Formula & Symmetry & System & experimental value & Method & Remark & Volume [Å³ per atom] \\
\hline
PRbZn & P-6m2 & - & - & optB88-vdW & - & 26.2 \\
Ba3FeO9Ta2 & P-3m1 & biaxially strained by +1.5% in the (0001) plane & - & PBEsol & - & 13.7 \\
Ca6Zn2N & Fm-3m & - & - & r2SCAN & - & 27.4 \\
spinel silicon nitride & - & biaxially strained by +3% in the (111) plane & unstrained Si3N4 (P63/m): volume = 10.39 Å³/atom (200 K, diffraction) & GFN1-xTB (tight binding) & - & 9.5 \\
Fe6Mn & C2/m & - & - & PBEsol & not the ground state; doubtful & 10.0 \\
Sr2MgPb3 & Cm & - & - & r2SCAN+rVV10 & - & 31.9 \\
ordered In0.6Al0.4P0.6Sb0.4 & Imm2 & -1% uniaxial strain parallel to [100] & - & r2SCAN & - & 26.8 \\
BaRh3Cu2 & P6/mmm & - & - & TM & - & 17.0 \\
Co6NiTi5 & Immm & - & - & EAM (force field) & doubtful: it relaxed to a cell whose proportions differ from the given one's by over 8% & 13.7 \\
Ba2ScBiO6 & Fm-3m & - & - & HSE06 & - & 14.6 \\
calcium peroxide & I4/mmm & under an applied pressure of 4 GPa & - & PBEsol & - & 11.3 \\
Na2PuCl6 & C2/m & - & - & PET-OMat-S (machine-learned potential) & - & 32.1 \\
Cd4PbTe5 & Imm2 & - & - & r2SCAN & - & 37.5 \\
Ba2GaO6W & Fm-3m & - & - & r2SCAN & - & 13.0 \\
Al4Fe2Mn & R-3m & - & - & PBEsol & not the ground state & 13.2 \\
magnesium sulphide & P63mc & P63mc before relaxation & MgS (Fm-3m): volume = 17.61 Å³/atom (diffraction) & vdW-DF3-opt2 & - & 22.7 \\
NiTa & Pm-3m & - & - & LDA & - & 13.7 \\
lithium aluminum selenide & I-42d & - & - & PBEsol & - & 23.1 \\
AlBN2 & R3m & - & - & SCAN & - & 8.2 \\
AtBr2Cl & Cmc21 & - & - & LDA & doubtful: it relaxed to a cell whose proportions differ from the given one's by over 8% & 30.9 \\
In4Ga2Te3Se3 & P3m1 & - & - & r2SCAN+D3(BJ) & - & 30.8 \\
C11b niobium disilicide & - & - & NbSi2 (P6222): volume = 14.60 Å³/atom (diffraction) & PBEsol & - & 14.5 \\
ordered Hf0.25Zr0.75CoPtIn & P-43m & FM configuration & - & PBEsol & - & 16.4 \\
Hf3Ga2 & P4/mbm & +2% biaxial strain in the (001) plane & - & r2SCAN+SOC & - & 19.1 \\